Calculated properties

α-SnS (Pnma) was studied in LDA (remark: of the electrons alone, at long wavelengths), where its refractive index equals 4.44 and its birefringence equals 0.450. In experiments on SnS (Pnma), the refractive index is 3.6 (single crystal, doped, infrared reflectivity).
Within PBE0, perovskite barium zirconium trisulfide (Pnma, No. 62) (remark: of the electrons alone, at long wavelengths) is found to have a refractive index of 2.72 and a birefringence of 0.0165.